Simulation summary

## Ta2W2O11 (R-3m)
r2SCAN+D4 results
total magnetic moment per atom: 0.0 μB/atom

## BaBi2O6 (Pnma)
HSE06 results
total magnetic moment per atom: 0.0 μB/atom

## Bi₆K₅Te₁₂ (R-3m)
r2SCAN+rVV10 results
total magnetic moment per atom: 0.0 μB/atom

## zinc-blende ZnS
r2SCAN+rVV10 results
total magnetic moment per atom: 0.0 μB/atom

## Zr₃Mg₂N₅ (C2/m)
r²SCAN results
total magnetic moment per atom: 0.0 μB/atom

## Lu₈Si₄O₂₁ (P1)
PBE0 results
total magnetic moment per atom: 0.0 μB/atom

## CO₄SF₂ (P4₂cm)
r2SCAN+rVV10 results
total magnetic moment per atom: 0.0 μB/atom

## Sr₄ThO₁₀ (I4/m)
r²SCAN results
total magnetic moment per atom: 0.0 μB/atom

## CaO₂ (I4/mmm)
r2SCAN+rVV10 results
total magnetic moment per atom: 0.0 μB/atom

## PdFe (R-3m)
r²SCAN results
remark: the magnetic order is undecided
total magnetic moment per atom: 1.7 μB/atom
experiment: PdFe (alloy, Fm-3m): saturation moment per atom = 1.685 μB (magnetic induction)

## Ta₇NaGe₇Sb₇ (P4/nmm)
r2SCAN+rVV10 results
total magnetic moment per atom: 0.0 μB/atom

## Al₄Zr₁₆C₁₃S₇ (P3m1)
r²SCAN results
total magnetic moment per atom: 0.0 μB/atom

## CaBaSi (Pnma)
r2SCAN+rVV10 results
total magnetic moment per atom: 0.0 μB/atom

## Ga₃LiAs₂S₂ (P-4m2)
r²SCAN results
total magnetic moment per atom: 0.0 μB/atom

## Al₅Ga₃Zn₄O₁₆ (R32)
HSE06 results
total magnetic moment per atom: 0.0 μB/atom

## MgSr₄SiTe₂Se (P6₃/mmc)
r²SCAN results
total magnetic moment per atom: 0.0 μB/atom

## InCuO₃ (P6₃/mmc)
r²SCAN results
total magnetic moment per atom: 0.0 μB/atom

## Ag₂Ba₃O₅ (Pbca)
r²SCAN results
total magnetic moment per atom: 0.0 μB/atom

## Rb2PtH4 (P42/mnm)
r²SCAN results
total magnetic moment per atom: 0.0 μB/atom

## InBH₄ (P4₂/nmc)
r²SCAN results
total magnetic moment per atom: 0.0 μB/atom

## VNbC₂ (P6₃/mmc)
r²SCAN results
total magnetic moment per atom: 0.0 μB/atom

## CsRh6Al4As2 (P4/mmm)
r²SCAN results
total magnetic moment per atom: 0.0 μB/atom

## TcWTa₁₄Ba₈O₄₈ (C2)
r²SCAN results
remark: the magnetic order is undecided
total magnetic moment per atom: 0.0 μB/atom

## AcBO₃ (Pnma)
r²SCAN results
total magnetic moment per atom: 0.0 μB/atom

## Ti₆BaO₁₂ (R-3)
r²SCAN results
total magnetic moment per atom: 0.0 μB/atom

## CaCu2ZrO4 (Pbcm)
r²SCAN results
total magnetic moment per atom: 0.0 μB/atom

## SnInBr₄ (C2/m)
r²SCAN results
total magnetic moment per atom: 0.0 μB/atom

## Si₃₉C₄₁ (P-4)
HSE06 results
total magnetic moment per atom: 0.0 μB/atom

## BeAl2SnN4 (Pmc21)
r²SCAN results
total magnetic moment per atom: 0.0 μB/atom

## BAs₃N (P1)
r²SCAN results
total magnetic moment per atom: 0.0 μB/atom

## Mo₂V₂O₁₁ (P-1)
r²SCAN results
total magnetic moment per atom: 0.0 μB/atom

## InBiF₈ (C2/c)
HSE06+D3 results
total magnetic moment per atom: 0.0 μB/atom